CPb3 in P3m1 was studied in r2SCAN, where its ΔEf equals 0.7 eV atom⁻¹.
Within PBEsol, LaO4V in I4_1/a is found to have a V/N of 13 Å³/atom. In experiments on LaO4V (P21/c), the volume is 13.90 Å³/atom (293 K, diffraction).
Mo2Ta3W in P4/mmm was studied in PET-OMat-S (machine-learned potential), where its K0 equals 226 GPa.
AgCo2Zr2 in Immm ((001) biaxial strain, ε = -1.5%) was studied in PBEsol (remark: without LO-TO splitting), where its highest optical phonon frequency at Γ equals 303 cm⁻¹.
N5Sc3Y2 in C2/m was studied in r2SCAN, where its V/N equals 13 Å³/atom.
Within ωB97X, zinc-blende GaAs in F-43m (+2% biaxial strain in the (110) plane) is found to have a calculated electronic band gap of 5.0 eV. As measured, unstrained GaAs (zincblende, F-43m) has a band gap of 1.43 eV.
CuTa2 in P2_1/m was studied in HISS, where its density of states N(E) averaged over approximately EF ± 0.2 eV equals 0.575 states/eV per atom.
Ba2S4Si in P2_1/m was studied in HSE06, where its ⟨d⟩ from the Ba site to its 6 NNs equals 3.244 Å.
Within r2SCAN+SOC, RbLiBr2 in Immm is found to have a hole eff. mass (directional harmonic avg.) of 1.220 m_e.
BaN2Si in I-42d ((110) biaxial strain, ε = +2.4%) was studied in PBEsol, where its calculated smallest valence-to-conduction band gap at the same k-point equals 2.583 eV. Experiment gives unstrained BaN2Si (Cmce) a band gap of 4.1 eV (powder, diffuse reflectance).
Within EAM (force field), AuCo2Fe2Ti in Imm2 ((001) biaxial strain, ε = -1%) is found to have a V/N of 13 Å³/atom.
AgAlMo2Ru4 in R-3m (uniaxial strain ∥ [0001]: -3.6%, transverse dimensions constant) was studied in PET-OMat-S (machine-learned potential) (remark: without LO-TO splitting), where its highest optical phonon frequency at Γ equals 401 cm⁻¹.
AlGaS2SrTe2 in Pnc2 was studied in PBEsol, where its S-wave velocity of the polycrystalline material equals 1.829 km/s and its θD from the mean sound velocity equals 200.9 K.
CuInNi in F-43m was studied in PBEsol, where its K0 equals 111 GPa.
Cd2Mg2S3Se in Amm2 was studied in PBEsol (remark: without LO-TO splitting), where its highest optical phonon frequency at Γ equals 335 cm⁻¹.
Within r2SCAN, As2BaNi in Cmcm is found to have a density ρ of 6.637 g/cm³, a mean NN distance of 2.650 Å, a unit-cell parameter a of 4.647 Å, a b of 16.74 Å, a lattice parameter c of 4.449 Å and a ⟨d⟩ from the Ni site to its 5 NNs of 2.470 Å.
Ti2PtPdGa2 in P-6m2 was studied in HSE06, where its density of states N(E) averaged over approximately EF ± 0.2 eV equals 0.409 states/eV per atom.
Within r2SCAN, NZr in P-62m ((0001) biaxial strain, ε = +1.2%) is found to have a lowest zone-center optical phonon frequency (negative if imaginary) of 124.2 cm⁻¹.
Ru5Ni in P-6m2 (at 10 GPa) was studied in r2SCAN+rVV10, where its density of states N(E) averaged over approximately EF ± 0.2 eV equals 0.873 states/eV per atom.
Within r2SCAN+rVV10, Na3NbS2Se2 in Fmm2 is found to have a conduction-band effective mass of 1.49 m_e.
Within PET-MAD-S 1.6 (machine-learned potential), GaLiPtZr in F-43m ((001) biaxial strain, ε = +4.5%) is found to have a V/N of 16 Å³/atom.
Within r2SCAN, PRhZr in F-43m is found to have a relative permittivity εr (electronic contribution, averaged over directions) of 14.73, a polarization-averaged long-wavelength refractive index of 3.839 and a birefringence n∥ − n⊥ relative to the optic axis of 0.000.
AlPdRhZn in P4mm (in the RhPdZnGa lattice) was studied in WC, where its density of states N(E) averaged over approximately EF ± 0.2 eV equals 0.311 states/eV per atom and its average Fermi velocity equals 5.865 10⁵ m/s.
Within r2SCAN+SOC, BiGe2P3Zn2 in C2 is found to have a hole eff. mass (directional harmonic avg.) of 0.216 m_e.
Within r2SCAN+D3(BJ), F3H2P in Cmcm (under 0.5 GPa pressure) (remark: doubtful: it relaxed to a cell whose proportions differ from the given one's by over 8%; without LO-TO splitting) is found to have a highest optical phonon frequency at Γ of 2657 cm⁻¹.
AlAsPSc in Cm was studied in PET-OMat-S (machine-learned potential), where its V/N equals 25 Å³/atom.
Within r2SCAN, BiMoN3 in Cmcm ((001) biaxial strain, ε = -1%) (remark: without LO-TO splitting) is found to have a highest optical phonon frequency at Γ of 893 cm⁻¹.
MoNbP3Ta in R3 was studied in PET-OMAD-S (machine-learned potential), where its ΔEf equals -1.0 eV atom⁻¹.
Within SCAN+rVV10, CuMgZn in I4mm is found to have a ΔEf of -0.1 eV atom⁻¹.
Within r2SCAN+rVV10, Zr2SnPtS8 in P3m1 (on the lattice of Ti2SnPtS8) is found to have a lowest zone-center optical phonon frequency (negative if imaginary) of 23.27 cm⁻¹.
CoIn2NiSb2 in R3m was studied in LDA (remark: doubtful: it includes the strain energy of another functional's geometry), where its ΔEf equals -0.2 eV atom⁻¹.
Mg2SnS3O in Cm was studied in r2SCAN, where its V/N equals 21 Å³/atom.